Formula & Space group & Functional & Volume [Å³ per atom] & measured \\
\hline
In2Ba2Se5 & #61 & SCAN & 31 & volume = 30.57 Å³/atom (diffraction) \\
Cs2CuCl4 & Pnma & BEEF-vdW & 36 & volume = 32.88 Å³/atom (diffraction) \\
Th3Si2 & #127 & vdW-DF-cx & 25 & volume = 25.50 Å³/atom (diffraction) \\
CeAl2 & Fd-3m & optB86b-vdW & 21 & volume = 21.74 Å³/atom (diffraction) \\
BN & #216 & DFT (PBEsol) & 6 & volume = 5.91 Å³/atom (diffraction) \\
Zr2La2O7 pyrochlore & - & LAK & 15 & volume = 14.35 Å³/atom (diffraction) \\
MnBaO3 & #186 & revPBE+D3 & 14 & MnBaO3 (P63/mmc): volume = 13.03 Å³/atom (diffraction) \\
wolframite-type WMgO4 & - & vdW-DF2 & 12 & volume = 11.00 Å³/atom (diffraction) \\